Calculated properties

LDA gives CdSnSe$_{2}$ (P-6m2) (at 1.5 GPa) a volume of 29.8 Å^3/atom.
MEAM (force field) gives CoFe (R-3m) a volume of 11.6 Å^3/atom. Experimentally, CoFe (Pm-3m) has a volume of 11.66 Å³/atom (diffraction).
PBE+D3(BJ) gives B2NAs (Pmm2) a volume of 12.6 Å^3/atom.
GGA-PBEsol gives Sr$_{2}$ZrTiO$_{6}$ (Fm-3m) a volume of 12.9 Å^3/atom.
LDA predicts that CaH2GeO4 (I-42d) (at 3 GPa) has a volume of 9.6 Å^3/atom.
r²SCAN gives Nb$_{3}$Ir (Pm-3n) (-2.4% biaxial strain in the (001) plane) a volume of 16.5 Å^3/atom. Experimentally, unstrained Nb3Ir (Pm-3n) has a volume of 16.89 Å³/atom (diffraction).
PBE+D3(BJ) predicts that tantalum ditelluride (R-3m) (-1.5% uniaxial strain along [11-20]) has a volume of 25.6 Å^3/atom. In experiments on unstrained TaTe2 (C2/m), the volume is 26.32 Å³/atom (diffraction).
AM05 gives HfZrTi$_{2}$O$_{8}$ (Cmm2) a volume of 11.5 Å^3/atom.
GGA-PBE predicts that SiC (P63/mmc) has a volume of 8.5 Å^3/atom. In the lab, SiC (R3m) shows a volume of 10.33 Å³/atom (diffraction).
PBE+U gives Gd$_{6}$Zn$_{23}$Ge (Fm-3m) a volume of 18.1 Å^3/atom.
r²SCAN predicts that Th2Cu (I4/mcm) has a volume of 25.5 Å^3/atom. As measured, Th2Cu (I4/mcm) has a volume of 26.00 Å³/atom (diffraction).
MACE-MPA-0 (machine-learned potential) gives Ti8Si5Ge3 (Pm) (+2% biaxial strain in the (001) plane) a volume of 15.3 Å^3/atom.
rev-vdW-DF2 gives As4SeS (Pc) a volume of 22.0 Å^3/atom.
rev-vdW-DF2 gives AlBNAs (P-6m2) a volume of 15.9 Å^3/atom.
PET-OMat-S (machine-learned potential) gives ordered Mg$_{0.5}$Cd$_{0.5}$Te (R3m) (+1.5% biaxial strain in the (0001) plane) a volume of 36.1 Å^3/atom.
r²SCAN gives MgCd$_{2}$CoO$_{4}$ (Cm) a volume of 13.9 Å^3/atom.
PET-OMat-S (machine-learned potential) gives Mn$_{2}$Fe$_{2}$PdNi$_{3}$ (P4mm) (+0.75% uniaxial strain along [001]) a volume of 12.4 Å^3/atom.
GGA-PBE gives ordered Mg$_{0.4}$Zn$_{0.6}$O (R3m) (-1% uniaxial strain along [0001]) a volume of 12.2 Å^3/atom.
GGA-PBE predicts that MgCd2PAs (P3m1) (+2.4% uniaxial strain along [11-20]) has a volume of 22.2 Å^3/atom.
PET-OMAD-S (machine-learned potential) gives Ni$_{2}$PdIn$_{3}$ (Cmmm) (at 6 GPa) a volume of 17.1 Å^3/atom.
GGA-PBEsol predicts that wurtzite aluminum antimonide (-4.5% biaxial strain in the (0001) plane) has a volume of 27.4 Å^3/atom. Measurements on unstrained AlSb (F-43m) find a volume of 28.86 Å³/atom (diffraction).
MACE-MPA-0 (machine-learned potential) gives Sr3Sb4 (Fdd2) a volume of 35.1 Å^3/atom.
PET-MAD-S 1.6 (machine-learned potential) predicts that LiBiPb$_{2}$O$_{6}$ (R3) (-0.5% biaxial strain in the (0001) plane) has a volume of 13.9 Å^3/atom.
SevenNet-0 (machine-learned potential) predicts that Ge$_{3}$HfTi$_{2}$O$_{9}$ (P4mm) has a volume of 13.0 Å^3/atom.